Computed values

Crystal, Space group, System, Functional, Remark, Result, measured
In4P3Sb, P3m1, on the lattice of In4As3Sb, GFN1-xTB (tight binding), -, elastic constant C44 13.57 GPa, -
cinnabar-type cadmium telluride, -, -, DFT (r2SCAN), -, elastic constant C44 19.38 GPa; Poisson's ratio (Hill average) 0.322; longitudinal speed of sound in a polycrystal 3.312 km/s; transverse speed of sound in a polycrystal 1.696 km/s; elastic Debye temperature 179.2 K, "CdTe (F-43m): Debye temperature 160 K (calorimetric, limit T to 0 K); CdTe (zincblende, F-43m): Poisson's ratio 0.41, longitudinal speed of sound 3.35 km/s, transverse speed of sound 1.7 km/s (300 K)"
Mg2ZrSnS6, R3, -, PET-OMat-S (machine-learned potential), -, elastic constant C44 24.33 GPa; Poisson's ratio (Hill average) 0.330; longitudinal speed of sound in a polycrystal 5.422 km/s; transverse speed of sound in a polycrystal 2.732 km/s; elastic Debye temperature 327.6 K, -
ZrSnSe4, P-3m1, -, PBE+D3(BJ), -, elastic constant C44 10.81 GPa, -
BaAgBi, P6_3/mmc, -, DFT (r2SCAN), -, elastic constant C44 21.84 GPa; Poisson's ratio (Hill average) 0.235; longitudinal speed of sound in a polycrystal 3.061 km/s; transverse speed of sound in a polycrystal 1.802 km/s; elastic Debye temperature 184.4 K, "Debye temperature 173 K (single crystal, calorimetric, low-temperature Cp/T fit with T^3 and T^5 terms)"
Ni2ZnTi, Fm-3m, -, DFT (PBEsol), -, elastic constant C44 104.2 GPa; Poisson's ratio (Hill average) 0.359, -
Cu2SnBi, P-6m2, -, PET-OMat-S (machine-learned potential), -, elastic constant C44 35.02 GPa; Poisson's ratio (Hill average) 0.331; longitudinal speed of sound in a polycrystal 3.456 km/s; transverse speed of sound in a polycrystal 1.736 km/s; elastic Debye temperature 211.6 K, -
InAlO3, R3m, -, SevenNet-l3i5+D3(BJ) (machine-learned potential), -, elastic constant C44 98.81 GPa; Poisson's ratio (Hill average) 0.306; longitudinal speed of sound in a polycrystal 7.194 km/s; transverse speed of sound in a polycrystal 3.802 km/s; elastic Debye temperature 567.7 K, -
ZrVRuSi2, I-4m2, -, SevenNet-0 (machine-learned potential), -, elastic constant C44 52.38 GPa; Poisson's ratio (Hill average) 0.424, -
FeIr3PtNi3, P-4m2, -, PET-OMat-S (machine-learned potential), -, elastic constant C44 139.0 GPa, -
Ba2CaSi6, P-3m1, -, PET-OMat-S (machine-learned potential), -, elastic constant C44 46.47 GPa; Poisson's ratio (Hill average) 0.240; longitudinal speed of sound in a polycrystal 5.138 km/s; transverse speed of sound in a polycrystal 3.005 km/s; elastic Debye temperature 342.9 K, -
tungsten, -, -, DFT (r2SCAN), -, elastic constant C44 152.1 GPa; Poisson's ratio (Hill average) 0.285; longitudinal speed of sound in a polycrystal 5.287 km/s; transverse speed of sound in a polycrystal 2.897 km/s; elastic Debye temperature 381.9 K, "C44 160.8 GPa (bcc, 298 K), Poisson's ratio 0.29 (wire), longitudinal speed of sound 5.2 km/s (isotropic material), transverse speed of sound 2870 m/s, or 2.87 km/s (bcc), Debye temperature 400 K (bcc)"
MnSnO3, R3c, -, MACE-MPA-0 (machine-learned potential), not the ground state, elastic constant C44 66.56 GPa; Poisson's ratio (Hill average) 0.326; longitudinal speed of sound in a polycrystal 6.606 km/s; transverse speed of sound in a polycrystal 3.356 km/s; elastic Debye temperature 483.6 K, -
Ge3Si3N8, R3, -, PET-OMat-S (machine-learned potential), -, elastic constant C44 109.4 GPa; Poisson's ratio (Hill average) 0.263; Vickers hardness (empirical estimate) 18.48 GPa; longitudinal speed of sound in a polycrystal 9.086 km/s; transverse speed of sound in a polycrystal 5.157 km/s; elastic Debye temperature 775.2 K, -
BiAgSeTe, R3m, -, PET-OMat-S+D3(BJ) (machine-learned potential), -, elastic constant C44 25.23 GPa, -
palladium, -, -, DFT (r2SCAN), -, elastic constant C44 65.09 GPa, "C44 71.37 GPa (single crystal, 293 K, ultrasonic)"